Sr2SiH8 in C2/m was studied in r2SCAN meta-GGA, where its density equals 2.455 g/cm³, its mean distance to the nearest neighbour equals 1.872 Å, its lattice constant a equals 9.354 Å, its lattice constant b equals 7.189 Å, its lattice constant c equals 4.520 Å and its β of the conventional cell equals 109.8 °.

PtNiNa4Se4 in Cm was studied in GW (G₀W₀@r2SCAN), where its calculated band gap equals 1.51 eV.

Within r2SCAN meta-GGA, ordered Ba1.5Sr0.5VO4 in Amm2 is found to have a lattice constant a of 5.596 Å, a lattice constant b of 5.557 Å, a lattice constant c of 13.10 Å, a density of 5.949 g/cm³ and a mean distance to the nearest neighbour of 2.157 Å.

kesterite Cu2ZnSnSe4 in I-4 was studied in PBEsol+D3(BJ), where its volume equals 22.7 Å³/atom. When Cu2ZnSnSe4 (I-42m) is measured, the volume is 22.93 Å³/atom (diffraction).